* orthorhombic Fe3NiSi2 (010) (Amm2), 3.9 Å film: PET-OMat-S (machine-learned potential) specific surface energy 1.50 J/m²
* orthorhombic ordered Hf0.25Ti0.75O2 (Immm): r²SCAN lattice parameter along the a axis 6.054 Å, lattice constant b 6.560 Å, cell length c 6.609 Å, mass density 5.694 g/cc, average distance from each atom to its closest neighbor 1.965 Å, Ti–neighbour distance averaged over the 6 closest atoms 1.972 Å
* monoclinic TiSi2O6 (C2): HSE06 calculated bandgap energy 5.91 eV
* pyrite-type HAlO2 (001), 7.1 Å film: GGA-PBE VBM depth below vacuum 6.87 eV
* Cd2STe (P3m1), (11-20) surface, 6.5 Å film: HSE06 calculated bandgap energy 2.64 eV
* ilmenite-type CoTiO3: GGA-PBE ΔE_f -2.08 eV/atom [experiment: formation enthalpy -1207.5 kJ/mol (trigonal, 298 K)]
* monoclinic Mg2HgZnSe4 (Cm): GGA-PBEsol compression modulus 52 GPa
* monoclinic TaMoS4 (Pm), free-standing 2D crystal, 1 layer: PBE+D3(BJ) average DOS within approximately ±0.2 eV of the Fermi level 0.473 states/eV per atom
* TiHfCN (R3m), (11-20) surface, 7.8 Å film: vdW-DF-cx (remark: doubtful: it includes the strain energy of another functional's geometry) specific surface energy 3.64 J/m²
* PbO-type FeTe, free-standing 2D crystal, 2 layers: PBE+D2 average DOS within approximately ±0.2 eV of the Fermi level 0.661 states/eV per atom, spin polarisation in the vicinity of the Fermi level 24.57 %, maximum atom-resolved spin moment 2.208 μ_B
* 1T-TiSe2: PBE+D3(BJ) average DOS within approximately ±0.2 eV of the Fermi level 0.314 states/eV per atom, average Fermi velocity 4.187 10⁵ m/s
* Heusler LiNi2Sn: PET-OMat-S (machine-learned potential) mean atomic volume 13.4 Å3/atom [experiment: volume 13.25 Å³/atom (diffraction)]